| Crystal | Symmetry | System | experiment | Functional | Remark | Calculated band-gap energy [eV] |
|---|---|---|---|---|---|---|
| LaYMgAl | P4mm | - | - | WC | - | 0.00 |
| Ta6AlGa | Amm2 | SL with (m, n) = (1, 1) | - | rSCAN | - | 0.00 |
| ScNbO4 | P21212 | - | ScNbO4 (monoclinic wolframite-type, P2/c): band gap = 4.8 eV (powder, UV-vis diffuse reflectance) | DFT (PBEsol) | - | 2.64 |
| AgCuAuI4 | I-4 | - | - | PBEsol+D3(BJ) | - | 0.00 |
| PtMn4 | I4/m | - | - | r2SCAN meta-GGA | not the ground state; doubtful | 0.00 |
| Ag2AlGaS4 | P2221 | SL with (m, n) = (2, 2) | - | SCAN0 | - | 3.60 |
| KBaSb | P63/mmc | - | - | TPSS | - | 0.43 |
| CuAl2-type Ta2Ni | - | - | band gap = 0 eV (C16, a metal, no gap) | HSE06 hybrid DFT | - | 0.00 |